First-principles data

LaZrTaO6 in P-31c | r²SCAN (remark: doubtful) | hole conductivity effective mass (directional harmonic mean): 1.943 mₑ
Cd5ZnSSe5 in R3, no. 146, biaxially strained by +0.5% in the (0001) plane | MGGAC | calculated lowest direct band-gap energy E_dir: 2.015 eV
Fe2Co in I4/mmm, no. 139 | r²SCAN | a: 2.831 angstrom | c lattice constant: 8.617 angstrom | mass density: 8.204 g/cm^3 | mean nearest-neighbour distance: 2.447 angstrom | minimum first-shell coordination distance d_min of Co: 2.447 angstrom | maximum first-shell Co–neighbour separation r_max: 2.447 angstrom
ordered CsCl0.2I0.8 in Immm, no. 71 | GGA-PBEsol | electron band mass: 0.35 mₑ
tetragonal scheelite bismuth orthovanadate in I4_1/a, no. 88 | DFT-LDA | average volume per atom: 12 A^3/atom; vs experimental value: BiVO4 (Pbcn): volume 13.46 Å³/atom (diffraction)
SnGeSi6 in P3m1 | r2SCAN+SOC (remark: doubtful: it includes the strain energy of another functional's geometry) | ΔHf: 0.1 eV/atom
Co2B in I4/mcm, -0.8% biaxial strain in the (001) plane | AM05+SOC | calculated electronic band gap: 0.0 eV; vs experimental value: unstrained Co2B (I4/mcm): band gap 0 eV (a metal, no gap)
HgMgSe2 in Pmc21, +2.4% biaxial strain in the (001) plane | MS2 | calculated electronic band gap: 1.0 eV
TaV4W in F-43m, no. 216 | PET-OMat-S (machine-learned potential) | average volume per atom: 15 A^3/atom
BaCaCdSb2 in Cmc21 | GGA-PBEsol | elastic-constant Debye temperature TD: 215.9 K
Ba4N2HBr in R-3m, no. 166, biaxially strained by -0.75% in the (0001) plane | r²SCAN | static k value: 50
Zn2SnSe4 in P-42m | HISS+SOC | average volume per atom: 25 A^3/atom
ordered Mg0.25Cd0.75S0.5Te0.5 in Cm, no. 8 | PET-MAD-S 1.6+D3(BJ) (machine-learned potential) (remark: without LO-TO splitting) | highest Γ-point phonon frequency: 342 1/cm
O (oxygen) in Cmme, no. 67 | r2SCAN+D3(BJ)-ATM | calculated lowest direct band-gap energy E_dir: 1.112 eV
La2PtPdP2 in P-6m2, -2% biaxial strain in the (0001) plane | SOGGA (remark: doubtful) | E_strain: 14.11 meV atom⁻¹
Te5Se3O16 in Pm, no. 6 | DFT-LDA | hole conductivity effective mass (directional harmonic mean): 1.204 mₑ